Simulation summary

At the DFT-PBEsol level, ZrSn3S8 (P2/m) shows a calculated band gap of 0.26 eV.
According to DFT (LDA), the (11-20) surface of Hg2AsI (R3m) (9.0 Å film) has a calculated band gap of 1.29 eV.
According to r2SCAN+D3(BJ)-ATM, Ru2Pt (Immm) has a calculated band gap of 0.00 eV.
According to DFT (LDA), D022-TiGa3 has a calculated band gap of 0.00 eV. Measurements on TiGa3 (I4/mmm) find a band gap of 0 eV (tetragonal, a metal, no gap).
At the HSEsol level, the (101) surface of Sc2BiO4Br (P4/mmm) (7.2 Å film) shows a calculated band gap of 3.90 eV.
At the DFT-PBE level, the (10-10) surface of MgAg (R-3m) (4.3 Å film) shows a calculated band gap of 0.00 eV. When bulk MgAg (Pm-3m) is measured, the band gap is 0 eV (metallic, no gap).
According to DFT-PBE, the (11-20) surface of InAu2Bi (P-6m2) (6.6 Å film) has a calculated band gap of 0.00 eV.
According to PBE+rVV10L, the (001) surface of CrB-type CaSi (Cmcm) (9.7 Å film) has a calculated band gap of 0.00 eV.
At the DFT-r2SCAN level, In2GaAl3SbAs5 (Cm) shows a calculated band gap of 1.01 eV.
At the PBE0@PBE level, an isolated sheet of InGaSe2 (R3m) (3 layers) shows a calculated band gap of 1.89 eV.
According to MS2, the (11-20) surface of LaYO3 (P3m1) (7.6 Å film) has a calculated band gap of 3.09 eV.
According to DFT-PBEsol, cubic perovskite SrTiO3 has a calculated band gap of 1.77 eV. Measurements on it find a band gap of 3.3 eV (cubic perovskite, indirect, approximate).
According to optB88-vdW, the (100) surface of Ni2InBi (Pmn21) (6.0 Å film) has a calculated band gap of 0.00 eV.
At the HSEsol level, wurtzite SiC shows a calculated band gap of 3.12 eV. As measured, it has a band gap of 3.3 eV (2H, indirect).
According to HSE06@PBE, 1T-HfS2 (P-3m1) has a calculated band gap of 1.75 eV. Measurements on it find a band gap of 1.96 eV.
At the HSE06@PBE level, the (001) surface of α-MgH2 (P42/mnm) (6.0 Å film) shows a calculated band gap of 4.63 eV.
According to r2SCAN+SOC, ZnSnAsSb (R3m) has a calculated band gap of 0.00 eV.
At the DFT (LDA) level, Mo2Ni3P (P63/mmc) shows a calculated band gap of 0.00 eV.
According to DFT-PBE, the (100) surface of Pb5S4Se (Immm) (8.6 Å film) has a calculated band gap of 1.21 eV.
According to DFT-HSE06, CaTiO3 (R-3) has a calculated band gap of 5.38 eV. Measurements on CaTiO3 (Pnma) find a band gap of 3.4 eV.
At the DFT (LDA) level, the (11-20) surface of ZnSiN2 (P3m1) (9.2 Å film) shows a calculated band gap of 1.03 eV.
At the DFT-PBEsol level, a slab model of the (001) surface of AlN (about 10 Å thick, with In for the outermost Al) shows a calculated band gap of 0.37 eV.
At the TASK level, rock-salt CaTe (Fm-3m) shows a calculated band gap of 2.64 eV. Experiment gives CaTe (Fm-3m) an optical gap of 4.1 eV.
According to DFT-HSE06, B1 InN has a calculated band gap of 0.69 eV. In the lab, InN (wurtzite, P63mc) shows a band gap of 0.7 eV (298 K, approximate).